Task: estimate the HSE06+D3 result for LaGaO2S (space group P4mm).
Answer: average volume per atom 16.6 A^3/atom

Task: estimate the PET-OMAD-S (machine-learned potential) result for Mg3ZrTi2N6 (space group C2/m).
Answer: S-wave velocity of the polycrystalline material 5.488 km s⁻¹ and elastic-constant Debye temperature T_D 831.4 K

Q: What does SevenNet-l3i5 (machine-learned potential) give for AuMnS2 (space group R-3m) (on the lattice of AuCoS2)?
A: The lowest optical-branch frequency at the BZ center (negative for an imaginary mode) is 88.45 cm^-1.

Task: estimate the DFT-LDA result for GaAl3P3Sb (space group R3m).
Answer: hole effective mass m_h* harmonically averaged over directions 0.256 m0

In experiments on V2O5 (Pmmn) at ambient pressure, the volume is 12.80 Å³/atom (292 K, diffraction).
Task: estimate the SevenNet-0 (machine-learned potential) result for V2O5 (space group P-1) (pressurized to 3 GPa).
Answer: average volume per atom 12.8 A^3/atom

In experiments on BiNbO4 (P-1), the band gap is 3.36 eV (powder, diffuse reflectance).
Q: What does DD-RSH-CAM give for beta-BiNbO4?
A: The theoretical energy gap is 4.48 eV.

Task: estimate the DFT (PBEsol) result for Ba2LuPO6 (space group Fm-3m) (biaxially strained by -0.8% in the (001) plane).
Answer: E_strain 1.647 meV/atom and ⟨σ_∥⟩ (tension positive) -2.694 GPa

Task: estimate the vdW-DF2 result for In2Ga2PAs3 (space group P3m1) (+3.6% uniaxial strain along [0001], other dimensions held).
Answer: theoretical energy gap 0.00 eV

Task: estimate the r2SCAN+D3(BJ)-ATM result for YScCu2Te4 (space group P2/m).
Answer: formation energy -0.99 eV/atom

Q: What does HSE06 hybrid DFT give for GaAl4N2As3 (space group I-4m2) (at the lattice parameters of GaAl4N2P3) (remark: without LO-TO splitting)?
A: The highest Γ-point phonon frequency is 609 cm^-1.

Q: What does r2SCAN meta-GGA give for CoPt2NiSi2 (space group R3m) (-0.75% biaxial strain in the (0001) plane)?
A: The strain perpendicular to the (0001) plane is 1.140 %.

Task: estimate the AK13 result for Ba2Ag2O3 (space group C2/m).
Answer: relative permittivity ε_r (electronic contribution, averaged over directions) 3.832 and orientationally averaged refractive index in the long-wavelength limit 1.958

Task: estimate the DFT (PBEsol) result for MgTiF6 (space group Fm-3m) (at the lattice parameters of MgHfF6).
Answer: theoretical lowest direct band-gap energy E_dir 4.516 eV

Q: What does DFT (PBEsol) give for NbNiSn (space group F-43m) (pressurized to 4.5 GPa)?
A: The DOS near E_F (about ±0.2 eV) is 1.194 states/eV per atom and the Fermi velocity averaged over the Fermi surface is 2.362 10⁵ m/s.

Task: estimate the r2SCAN+D3(BJ) result for Ti2Mo2S5Te3 (space group P3m1) (uniaxially strained by +0.75% along [1-100]) (remark: without LO-TO splitting).
Answer: highest Γ-point phonon frequency 433 cm^-1

Task: estimate the DFT (PBEsol) result for YInS2 (space group R-3m).
Answer: C13 30.66 GPa, C33 92.90 GPa, C44 26.61 GPa, polycrystalline Poisson's ratio ν (Hill average) 0.260, longitudinal sound speed in the polycrystalline material 4.320 km s⁻¹ and S-wave velocity of the polycrystalline material 2.461 km s⁻¹

Task: estimate the r2SCAN meta-GGA result for In3Al2Sb2As3 (space group R3m).
Answer: average volume per atom 28.8 A^3/atom

Q: What does HSE06 hybrid DFT give for B2 MnPd (space group Pm-3m) (biaxially strained by +2% in the (110) plane) (remark: not the ground state; without LO-TO splitting)?
A: The highest Γ-point phonon frequency is 202 cm^-1.

Experiment gives FePt3 (Pm-3m) a volume of 14.42 Å³/atom (diffraction).
Task: estimate the r2SCAN meta-GGA result for FePt3 (space group I4/mmm).
Answer: average volume per atom 14.7 A^3/atom

Q: What does DFT-LDA give for Y2O2Te (space group P-3m1)?
A: The electron band mass is 0.60 m0.

Q: What does HSE06 hybrid DFT give for TaTi2Al4 (space group I4/mmm)?
A: The lowest optical-branch frequency at the BZ center (negative for an imaginary mode) is 94.38 cm^-1.

Task: estimate the WC result for Y2Cu2Sn (space group Cmmm).
Answer: DOS near E_F (about ±0.2 eV) 0.711 states/eV per atom

Task: estimate the r2SCAN meta-GGA result for SrZnO2 (space group R-3m) (biaxially strained by +2.4% in the (0001) plane).
Answer: E_strain 5.288 meV/atom and ⟨σ_∥⟩ (tension positive) 2.051 GPa

Q: What does HSE06 hybrid DFT give for Nb3V2Cr (space group Cmmm)?
A: The theoretical energy gap is 0.00 eV.